Simulation summary

At the MACE-MPA-0 (machine-learned potential) level, Nb3WMo2 intermetallic (Cmmm, No. 65) shows a mean atomic volume of 16.9 A^3/atom.
At the GGA-PBEsol level, Nb3V3Mo6Si4 (niobium vanadium molybdenum silicide) (P1, No. 1) shows a mean atomic volume of 14.3 A^3/atom.
At the rVV10 level, Tl2HfSe3 (thallium hafnium selenide) (P2_1/m, No. 11) shows a mean atomic volume of 28.9 A^3/atom. In experiments on it, the volume is 27.78 Å³/atom (296 K, diffraction).
At the GGA-PBEsol level, Zn4Si3GeAs8 (C2, No. 5) shows a mean atomic volume of 21.8 A^3/atom.
At the MACE-MPA-0 (machine-learned potential) level, Ca2HgO3 (calcium mercury oxide) (Immm, No. 71) shows a mean atomic volume of 14.4 A^3/atom.
At the r2SCAN+SOC level, YNbSi (yttrium niobium silicide) (P4/nmm, No. 129) shows a mean atomic volume of 20.8 A^3/atom.
At the GGA-PBEsol level, Sr3TaNbO8 (strontium tantalum niobium oxide) (R3m, No. 160) shows a mean atomic volume of 15.5 A^3/atom.
According to r²SCAN, CsAg2Br3 (cesium silver bromide) (Cmcm, No. 63) has a mean atomic volume of 34.8 A^3/atom.
According to r²SCAN, TiTaW2 intermetallic (F-43m, No. 216) has a mean atomic volume of 16.4 A^3/atom.
According to MACE-MPA-0 (machine-learned potential), ZnCd2SeTe2 (Cm, No. 8) has a mean atomic volume of 31.9 A^3/atom.
According to PET-OMat-S (machine-learned potential), Mn2B (manganese boride) (I4/mcm, No. 140) has a mean atomic volume of 8.8 A^3/atom. Measurements on it find a volume of 9.29 Å³/atom (diffraction).
At the PET-MAD-S 1.6 (machine-learned potential) level, Sc6Bi3Te2S (C2/m) shows a mean atomic volume of 24.8 A^3/atom.
At the PET-OMAD-S (machine-learned potential) level, HfGe (hafnium germanide) (Fm-3m, No. 225) shows a mean atomic volume of 19.3 A^3/atom.
At the r²SCAN level, rutile CrO2 (P4_2/mnm, No. 136) shows a mean atomic volume of 9.5 A^3/atom. Experimentally, it has a volume of 9.50 Å³/atom (diffraction).
According to PET-OMat-S (machine-learned potential), PdBiSe (P213) has a mean atomic volume of 23.3 A^3/atom.
At the r²SCAN level, Rh3Ga intermetallic (Pmmn, No. 59) shows a mean atomic volume of 13.8 A^3/atom.
According to HISS, SnSc4Se2S (Imma, No. 74) has a mean atomic volume of 20.8 A^3/atom.
At the r²SCAN level, SnGe3C (Cm, No. 8) shows a mean atomic volume of 19.9 A^3/atom.
According to PET-OMat-S (machine-learned potential), L12 GaFe3 has a mean atomic volume of 12.2 A^3/atom. Experiment gives it a volume of 12.67 Å³/atom (diffraction).
According to r²SCAN, NbVNi6 (Pmm2) has a mean atomic volume of 11.5 A^3/atom.
According to PET-OMat-S (machine-learned potential), ZnMg3C4N8 (R-3m, No. 166) has a mean atomic volume of 11.1 A^3/atom.
According to GGA-PBEsol, GaAlAs2 (gallium aluminum arsenide) (Imm2, No. 44) has a mean atomic volume of 18.5 A^3/atom.
At the GGA-PBEsol level, TaRh2 (I41/amd) shows a mean atomic volume of 14.7 A^3/atom.
At the GGA-PBEsol level, MnRuCoSi (manganese ruthenium cobalt silicide) (F-43m, No. 216) shows a mean atomic volume of 11.7 A^3/atom.
According to PET-OMat-S (machine-learned potential), V2Pd intermetallic (P4/nmm, No. 129) has a mean atomic volume of 14.1 A^3/atom.
According to GGA-PBEsol, AgPdAu2Sn16 (P2) has a mean atomic volume of 24.6 A^3/atom.
At the r²SCAN level, CsFeGaF6 (cesium iron gallium fluoride) (P312, No. 149) shows a mean atomic volume of 18.0 A^3/atom.
At the r2SCAN+D3(BJ)-ATM level, WIr5Al4 (P4/mmm) shows a mean atomic volume of 13.6 A^3/atom.
At the GGA-PBEsol level, Mn4Ru8Sb3As (Pm-3m) shows a mean atomic volume of 14.3 A^3/atom.
According to MACE-MPA-0 (machine-learned potential), In3AlN4 (indium aluminum nitride) (R-3m, No. 166) has a mean atomic volume of 11.8 A^3/atom.
At the HSE06 level, CsKNa2Te2 (cesium potassium sodium telluride) (P-3m1, No. 164) shows a mean atomic volume of 37.9 A^3/atom.
At the r²SCAN level, MnCo3 intermetallic (P-6m2, No. 187) (remark: doubtful) shows a mean atomic volume of 11.5 A^3/atom.